In the lab, HoPO4 (I41/amd) shows a = 6.892, c = 6.034 Å (powder X-ray diffraction). Within revPBE+D3, zircon-type holmium orthophosphate is found to have a lattice constant a of 6.881 Å and a lattice constant c of 6.030 Å.

FeTe2O5Br (P21/c) was studied in LDA (remark: it relaxed far from the starting structure), where its magnetic moment equals 0.00 μB per atom.

hydrated lime (P-3m1) was studied in revPBE+D3 (remark: the highest polar mode's), where its TO phonon at Γ equals 3719 cm⁻¹.

Experiment gives Y3Fe5O12 (Ia-3d) a band gap of 3.0 eV. yttrium iron garnet (Ia-3d) (structure optimized with r2SCAN+U) was studied in PBE0, where its computed band gap equals 3.99 eV.

In experiments on Tc (P63/mmc), the shear modulus is 122 GPa (hcp, polycrystal, 298 K), the Young's modulus is 322 GPa (hcp, polycrystal, 298 K) and the Poisson's ratio is 0.309 (hcp, polycrystal, 298 K). hcp Tc (P63/mmc) was studied in r²SCAN+D4, where its isotropic shear modulus equals 134 GPa, its isotropic Young's modulus equals 354 GPa, its isotropic Poisson's ratio equals 0.318, its elastic constant C11 equals 516 GPa, its elastic constant C12 equals 259 GPa and its elastic constant C13 equals 196 GPa.

Within revPBE, Ba2TbNbO6 (I4/m) is found to have an electronic permittivity of 4.80.

In experiments on ZrZn2 (Fd-3m), the Debye temperature is 327 K (cubic Laves phase, MgCu2 type, polycrystal, calorimetric, at 0 K, zero field). Within B3LYP, C15 ZrZn2 is found to have a Debye temperature of 375 K.

Measurements on Cu2MnAl (Fm-3m) find a volume of 13.17 Å³/atom (diffraction). Within r2SCAN, Cu2MnAl Heusler alloy (Fm-3m) is found to have a volume of 12.9 Å³ per atom.